compound	symmetry	measured	functional	V/N [A^3/atom]
trigonal Ce1 Cl6 K1 Rb1	P-31c, #163	-	r²SCAN+rVV10	34.8
tetragonal Au1 Cu5 Ge2	I4/mmm, #139	-	r²SCAN	13.4
LaWN3	Ama2	-	r²SCAN	16.6
orthorhombic Br1 Po1 Y1	Pmmn, #59	-	r²SCAN+rVV10	36.1
rhombohedral Cl12 Re1 Tl6	R-3, #148	-	r²SCAN+rVV10	29.1
tetragonal Ag3 Al4 In1 Sr2	P-4m2, #115	-	r²SCAN	22.6
orthorhombic Ca1 Ga4 Rh1	Pmma, #51	-	r²SCAN	18.1
tetragonal As1 Ge2 V5	I4/mcm, #140	-	r²SCAN	13.7
orthorhombic Ca3 Ni2 P3	Cmcm, #63	-	r²SCAN	18.2
tetragonal Al2 Ge1 Sc1	P4/mmm, #123	-	r²SCAN	17.3
Ca2TaVO6	P-1	-	r²SCAN+U	11.7
monoclinic Ba2 H4 Ni1	C2/c, #15	-	r²SCAN	17.7
Cs2PdSb2	Cmcm	-	r²SCAN+rVV10	38.4
τ-Ti₃Co₂₀B₆	-	-	r²SCAN	9.9
monoclinic Ac1 Na2 Pa1 Se4	P2/m, #10	-	r²SCAN+rVV10	28.0
tetragonal Al2 Au2 Sr1	I4/mmm, #139	-	r²SCAN	21.8
Sr6Si2ON	Fm-3m	-	r²SCAN+rVV10	26.0
monoclinic Cl5 Cu1 Rb1 Y1	C2/c, #15	-	r²SCAN+rVV10	28.3
monoclinic Al1 Ga3 Sr3	C2/m, #12	-	r²SCAN	28.0
AgNiTe	F-43m	-	r²SCAN	18.9
monoclinic Cl6 Cr1 Y1	C2, #5	-	r²SCAN+U+rVV10	25.8
cubic Ga16 Os7 Zr6	Fm-3m, #225	-	r²SCAN	16.3
rhombohedral Rh3 Si1 Zr2	R-3m, #166	-	r²SCAN	15.9
orthorhombic Sn3 Ta1 Ti12	Pmmm, #47	-	r²SCAN	18.0
orthorhombic Al5 Sc6 Zn1	Cmmm, #65	-	r²SCAN	19.1
tetragonal As1 Y1 Zr1	P4/nmm, #129	-	r²SCAN	22.4
orthorhombic Co3 Pt1	Pmmn, #59	-	r²SCAN	12.0
monoclinic C₁₄H₈AgN₅	C2/c, #15	-	r²SCAN+rVV10	10.6
monoclinic K3 La1 Nd2 O6	C2/m, #12	-	r²SCAN	18.0
rhombohedral Co1 N6 Na3 O12	R-3, #148	volume = 11.70 Å³/atom (10 K, diffraction)	r²SCAN+U	11.8
monoclinic Er1 Ho2 K3 Se6	C2/m, #12	-	r²SCAN+rVV10	28.0
K2Au	I4/mcm	-	r²SCAN	40.5